DFT results

Compound & Space group & System & Functional & Volume [Å³/atom] & measured \\
\hline
TaFe6Zn & P4/mmm & - & PBEsol & 11.9 & - \\
cupric oxide & P4$_2$/mmc & under biaxial strain of +1.5% in the (110) plane & PET-OMAD-S (machine-learned potential) & 10.7 & unstrained CuO (C2/c): volume 10.13 Å³/atom (diffraction) \\
Ba$_2$SbAsO$_6$ & Cm & - & SevenNet-l3i5+D3(BJ) (machine-learned potential) & 15.1 & - \\
Cs$_2$Ag$_2$HfSe$_4$ & C222 & - & LDA & 29.0 & - \\